r2SCAN meta-GGA predicts that cubic AgZn5 (#216) has a mean atomic volume of 14.8 Å³ per atom. SevenNet-l3i5 (machine-learned potential) gives ZnCu3O4 (Pm-3n) a formation energy from the elements of -0.66 eV/atom. GGA-PBEsol predicts that tetragonal MgPb4SSe4 (#87) (biaxial ε_∥ = +1%, (001) plane) has a mean atomic volume of 26.8 Å³ per atom. HSE12s predicts that trigonal Ga3AlSbAs3 (#156) has a computed lowest direct bandgap of 0.346 eV. PET-OMAD-S (machine-learned potential) gives monoclinic Cs2YBiS4 (#10) a Hill shear modulus of 24.33 GPa, an E_VRH of 61.03 GPa, a Poisson's ratio (Hill) of 0.254, an aggregate compressional wave velocity V_P of 3.842 km/s, a transverse acoustic velocity v_T in polycrystalline form of 2.206 km/s and an elastic Debye temperature θ_D of 238.2 K. Experiment gives SiO2 (P42/mnm) an optical gap of 8.75 eV (single crystal, 290 K, optical absorption threshold). SCAN gives SiO2 (P6222) a computed lowest direct bandgap of 6.371 eV. Measurements on unstrained SnSe (Fm-3m) find a volume of 27.27 Å³/atom (diffraction). r2SCAN meta-GGA predicts that tetragonal SnSe (#87) (biaxial ε_∥ = +0.8%, (001) plane) has a mean atomic volume of 34.6 Å³ per atom. SCAN gives trigonal PtHfMoS6 (#156) an electronic density of states near the Fermi level (within about 0.2 eV) of 0.167 states/eV per atom. r2SCAN meta-GGA predicts that SrGeV2O8 (P-3) has an a-axis length of 5.259 Å, a unit-cell parameter c of 6.815 Å, a mass density of 3.969 g cm⁻³ and an average nearest-neighbor distance ⟨d_NN⟩ of 1.797 Å. PET-MAD-S 1.6 (machine-learned potential) gives tetragonal Ba2Au3Pb4As (#115) a mean atomic volume of 29.5 Å³ per atom. r²SCAN+rVV10 predicts that triclinic C10HgMn2O10 (#2) (at 1.5 gigapascals) has an average electron effective mass of 2.28 mₑ. r2SCAN meta-GGA predicts that tetragonal Ti8Ge (#139) has a mean atomic volume of 16.8 Å³ per atom. HSE06 hybrid DFT predicts that tetragonal HfTiNbPb (#99) (remark: without LO-TO splitting) has a top zone-centre optical mode of 257 1/cm. mBEEF gives FeSbO4 (I41md) (no spin) an electronic density of states near the Fermi level (within about 0.4 eV) of 0.541 states/eV per atom. DFT-LDA predicts that Ba2AgLiTe2F2 (P-4m2) has a formation energy from the elements of -2.36 eV/atom. GGA-PBEsol gives cubic NaBaZnBi (#216) an average electron effective mass of 0.17 mₑ.